Crystal, Space group, System, Theory, Remark, Result, observed
ordered InP0.5As0.25Sb0.25, P3m1, "neutral missing indium atom (v_In) (next to 3 P and 1 Sb), supercell size: 32 atoms", HSE, doubtful, net magnetic moment of the simulation cell (spin only) 0.500 μB; highest spin moment of any atom 0.222 μB, -
ZnAl2SiAs4, I-42m, -, SevenNet-0+D3(BJ) (machine-learned potential), -, compression modulus 70 GPa, -
V5Ba5O14, P-3m1, -, r²SCAN, -, density of states N(E) averaged over approximately E_F ± 0.4 eV 0.263 states/eV per atom; spin polarization P close to the Fermi level 96.64 %; highest spin moment of any atom 1.769 μB, -
BiIrO4(001) slab, P21/c, film thickness 7.3 Å, GGA-PBEsol, -, surface energy γ 0.85 J/m^2, -
Zn8Sc3Y, P3m1, "neutral zinc-on-scandium antisite defect (Zn_Sc) (next to 3 Sc, 1 Y and 12 Zn), supercell size: 36 atoms", HSE03, -, density of states N(E) averaged over approximately E_F ± 0.4 eV 0.541 states/eV per atom, -
Pd4P(001) slab, I41/a, film thickness 5.6 Å, HSE, -, density of states N(E) averaged over approximately E_F ± 0.2 eV 0.441 states/eV per atom, -
ordered Hg0.2Zn0.8Se0.2Te0.8(010) slab, Cm, film thickness 6.4 Å, r2SCAN+rVV10, -, E_vac − E_VBM 5.49 eV, -
PbSnS2, Pmmm, "neutral tin-on-lead antisite defect (Sn_Pb) (site 1 of 2), supercell size: 24 atoms", r²SCAN, -, mean outward displacement of first-shell atoms from the defect site -0.043 Å; maximum change in position of a host atom 0.046 Å, -
CdRb2F4, I4/mmm, -, GGA-PBEsol, -, cell volume per atom 19.2 Å3/atom, -
GaAlZnSeTe3, P1, -, PET-OMat-S (machine-learned potential), -, shear sound speed (polycrystalline) 1.996 km/s; Debye characteristic temperature from elastic data 211.9 K, -
GeSi3C3Sn, P1, "neutral missing silicon atom (v_Si) (site 6 of 6), supercell size: 32 atoms", r²SCAN, -, mean outward displacement of first-shell atoms from the defect site 0.255 Å; maximum change in position of a host atom 0.279 Å, -
Pd7Cr3(100) slab, C2/m, film thickness 13.5 Å, r2SCAN+rVV10, not the ground state, density of states N(E) averaged over approximately E_F ± 0.2 eV 0.979 states/eV per atom; spin polarization P close to the Fermi level 60.21 %; highest spin moment of any atom 3.740 μB, -
YInS3, Cm, -, HSE06+D3, -, theoretical bandgap energy 2.02 eV, -
SnNi2Sb, -, "(010) surface slab, roughly 10 angstroms thick, using the ordered phase's crystallographic axes", r²SCAN, -, vacuum work function 4.58 eV, -
GaV5Ge2, C2/c, -, HISS, -, density of states N(E) averaged over approximately E_F ± 0.4 eV 0.503 states/eV per atom, -
Nb2Si(100) slab, I4/mcm, film thickness 9.2 Å, GGA-PBEsol, -, density of states N(E) averaged over approximately E_F ± 0.2 eV 0.871 states/eV per atom, -
NaCNS, Pnma, "chlorine at the sulfur position (Cl_S), on 1 of 8 sublattice sites", r²SCAN, -, substitution energy 1.24 eV, -
PdPtZr2, Pmn21, -, N12, -, density of states N(E) averaged over approximately E_F ± 0.4 eV 0.862 states/eV per atom, -
Sr2NiMoO6, Fm-3m, -, LDA, -, highest spin moment of any atom 1.565 μB, "Sr2NiMoO6 (I4/m): ordered moment 1.92 μB (for Ni, 2 K, neutron powder diffraction)"
Al3Co2Rh, P4/mmm, -, GGA-PBEsol, -, density of states N(E) averaged over approximately E_F ± 0.4 eV 0.421 states/eV per atom; spin polarization P close to the Fermi level 5.73 %; highest spin moment of any atom 0.097 μB, -
AgCuPS4, I-4, "Ge substituting for P, 1 in 5", GGA-PBEsol, -, substitution energy 0.63 eV, -
beta′-Mg9Si5, -, "gold at the magnesium position (Au_Mg) (4-fold site), on 1 of 18 sublattice sites", TM, -, density of states N(E) averaged over approximately E_F ± 0.4 eV 0.222 states/eV per atom, -
Ga5PtRh4(110) slab, P4/mmm, film thickness 8.3 Å, GAM, -, theoretical bandgap energy 0.00 eV, -
V3AlC2, P63/mmc, "neutral V-on-Al antisite, 48-atom cell, from the pure elements", r²SCAN, -, defect formation enthalpy ΔH_f 1.14 eV, -
Cd6S2Se3Te(10-10) slab, P31m, film thickness 12.9 Å, GGA-PBEsol, -, theoretical lowest direct bandgap 1.369 eV, -
AuCo2Zr2, P4/mbm, "neutral missing cobalt atom (v_Co), supercell size: 30 atoms", GGA-PBEsol, -, density of states N(E) averaged over approximately E_F ± 0.4 eV 0.935 states/eV per atom, -
Ga4InBAs6, P-4m2, "lead at the indium position (Pb_In), on 1 of 4 sublattice sites", PET-OMAD-S (machine-learned potential), -, substitution energy 1.21 eV, -
Ti4Ru5Ga, P4/mmm, "(110) surface, 6.5 Å film", HSE12s, -, theoretical bandgap energy 0.00 eV, -
ordered Hf0.5Zr0.5SeTe, P-3m1, "neutral hafnium-on-zirconium antisite defect (Hf_Zr), 48 atoms per supercell, pure elements as reference", r2SCAN+D3(BJ), -, defect formation enthalpy ΔH_f 0.16 eV, -
CuMnLi14O9, P3, -, GGA-PBEsol, -, ΔE_f -1.69 eV/atom, -
Pt5Fe2Ge, Pbam, "bismuth at the germanium position (Bi_Ge), on 1 of 4 sublattice sites", BEEF-vdW, -, density of states N(E) averaged over approximately E_F ± 0.4 eV 1.016 states/eV per atom; net magnetic moment of the simulation cell (spin only) 0.003 μB; highest spin moment of any atom 3.082 μB, -
SrRu2O6, P63/mcm, "(10-11) surface, 4.1 Å film", HISS, -, E_vac − E_VBM 6.60 eV, -